Simulation summary

Experimentally, Te (P3121) has a volume of 34.00 Å³/atom (diffraction). With r2SCAN+rVV10, we obtain for Te (R-3m, No. 166) a cell volume per atom of 31.9 Å³/atom.